Q: What does DFT-HSE06 give for ordered Sn0.125Si0.875 (No. 115) (using the GeSi7 cell parameters) (remark: doubtful: the step to a band edge, which was taken from another method's bands, may not hold here)?
A: The calculated band gap is 0.76 eV.

Q: What does DFT (LDA) give for GaAlO3 (No. 155)?
A: The calculated band gap is 3.90 eV.
In experiments on GaAlO3 (alloy, R-3c), the band gap is 6.45 eV (film, XPS energy-loss onset).

Task: estimate the DFT-r2SCAN result for wurtzite zinc selenide (No. 186) (ε_biax = +2% in the (0001) plane).
Answer: calculated band gap 1.88 eV
As measured, unstrained ZnSe (wurtzite, P63mc) has a band gap of 2.83 eV (300 K).

Q: What does HSE03 give for α-beryllium chloride (+3.6% biaxial strain parallel to (001), zero out-of-plane strain)?
A: The calculated band gap is 7.64 eV.

Task: estimate the r2SCAN+rVV10 result for Fe3Co4Ni2Si3 (No. 164).
Answer: calculated band gap 0.00 eV

Task: estimate the r2SCANh result for YScInN3 (No. 156).
Answer: calculated band gap 2.24 eV

Q: What does GW (G0W0 from PBE) give for CuAu-ordered GaAs0.5P0.5?
A: The calculated band gap is 1.30 eV.
In experiments on GaAs0.5P0.5 (alloy, F-43m), the band gap is 2.0 eV (300 K).

Q: What does revPBE+D3(BJ) give for theta-aluminum oxide?
A: The calculated band gap is 4.82 eV.
Experimentally, it has a band gap of 7.4 eV (θ).

Q: What does r2SCAN+rVV10 give for SnZnO2 (P4mm) (at 0.5 GPa)?
A: The calculated band gap is 0.00 eV.

Q: What does HSE06@PBE give for B3As2Sb (Imm2) (on the lattice of B3P2Sb)?
A: The calculated band gap is 1.33 eV.

Q: What does PBEsol+U give for Mg2ZnO3 (No. 164) (ε_biax = +1% in the (0001) plane)?
A: The calculated band gap is 3.49 eV.

Task: estimate the DFT-PBE result for CdSiO3 (cadmium metasilicate) (No. 12) (ε_biax = -3% in the (100) plane).
Answer: calculated band gap 2.15 eV
When unstrained CdSiO3 (P21/c) is measured, the band gap is 5.1 eV (powder, 10 K, synchrotron UV-VUV luminescence excitation edge).

Q: What does GLLB-SC give for Cd2Zn2S3Se (No. 156)?
A: The calculated band gap is 1.86 eV.

Q: What does HSE06@PBE give for SrZrO3 (I4/mcm) (on the lattice of BaZrO3)?
A: The calculated band gap is 5.27 eV.

Q: What does PBE0@PBE give for KLiTa2O6 (No. 25)?
A: The calculated band gap is 4.66 eV.

Task: estimate the DFT-PBE result for MgCdSSe (No. 156) (ε_biax = -1.2% in the (10-10) plane).
Answer: calculated band gap 1.37 eV

Task: estimate the DFT-PBEsol result for ordered Ta0.75Nb0.25C (No. 47) (-0.75% [001] uniaxial strain).
Answer: calculated band gap 0.00 eV

Task: estimate the LDA+U result for GeTiO4 (No. 65).
Answer: calculated band gap 1.49 eV

Q: What does DFT-r2SCAN give for M'-LuTaO4 (P2/c)?
A: The calculated band gap is 4.55 eV.

Task: estimate the DFT (LDA) result for Sc4CdPb (No. 187) (+3% [1-100] uniaxial strain).
Answer: calculated band gap 0.00 eV

Q: What does B3LYP give for Ba3TiO5 (No. 140)?
A: The calculated band gap is 4.48 eV.

Q: What does HSE06@PBE give for InGaAl4N6 (Cm) (-1% biaxial strain in the (010) plane)?
A: The calculated band gap is 3.60 eV.

Task: estimate the DFT-PBE result for In6GaPAs6 (Imm2).
Answer: calculated band gap 0.00 eV

Task: estimate the PBE0@PBE result for Al3As2Sb (No. 156) (-4.5% biaxial strain parallel to (11-20), zero out-of-plane strain).
Answer: calculated band gap 1.49 eV